Computed values

r2SCAN gives Li8S7Sb2 (P2, monoclinic) a volume of 21.4 Å³/atom.

r2SCAN+rVV10 predicts that CFO3Rb3 (R-3c, rhombohedral) has a volume of 18.2 Å³/atom. In the lab, it shows a volume of 18.92 Å³/atom (diffraction).

r2SCAN predicts that Ba(ClO4)2 (C2/m) has a volume of 14.0 Å³/atom. In the lab, Ba(ClO4)2 (Fddd) shows a volume of 13.84 Å³/atom (298 K, diffraction).

HSE06 gives cubic Ge2Lu2O7 a volume of 10.8 Å³/atom. When Ge2Lu2O7 (P41212) is measured, the volume is 12.43 Å³/atom (diffraction).

r2SCAN+rVV10 gives Ag2Cs4F13 (C2/m, monoclinic) a volume of 18.6 Å³/atom.

r2SCAN predicts that Cl6MnRa2 (R-3, rhombohedral) has a volume of 27.8 Å³/atom.

r2SCAN+U gives Ba2MoO4 (Immm, orthorhombic) a volume of 15.8 Å³/atom.

r2SCAN predicts that B2Nb5P (I4/mcm, tetragonal) has a volume of 14.1 Å³/atom.

PBE predicts that BaKS4V (P2_1/m, monoclinic) has a volume of 29.7 Å³/atom.

r2SCAN gives B2Co5Gd2 (R-3m, rhombohedral) a volume of 12.5 Å³/atom.

r2SCAN predicts that CaCu2NaP2 (P6_3/mmc, hexagonal) has a volume of 18.6 Å³/atom.

PBE predicts that CrH3 (Pm-3n, cubic) has a volume of 5.1 Å³/atom.